| crystal | space group | case | theory | result | experimental value |
|---|---|---|---|---|---|
| Hf3Si3P8 | No. 44 | neutral P_i defect, 28-atom host supercell, chemical potentials taken from the elemental phases | LDA | defect formation enthalpy ΔHf 0.78 eV | - |
| Cu2TiHfGe2(100) surface | No. 107 | thickness t = 3.7 Å | RPBE | work function 3.95 eV | - |
| CdCl2 | R-3m | - | LDA | mean atomic volume 22.2 Å3/atom | volume = 24.94 Å³/atom (diffraction) |
| Al4GeO8 | C2/m | - | PBEsol | a-axis lattice constant 11.73 Å; cell length b 2.924 Å; c-axis lattice parameter 9.161 Å | - |